Computed values

In the lab, NaFeO2 (Pna21) shows a volume of 13.60 Å³/atom (diffraction). NaFeO$_2$ (P2$_1$3) was studied in HSE06, where its V/N equals 14.7 Å^3/atom.

LiLu(NO$_3$)$_4$ (I$\bar{4}$) was studied in HSE06, where its V/N equals 28.6 Å^3/atom.

Co$_4$Pd$_5$ (I4/mmm) was studied in r²SCAN, where its V/N equals 13.3 Å^3/atom.

Within r²SCAN, ScPd$_2$Al (Pnma) is found to have a V/N of 16.8 Å^3/atom.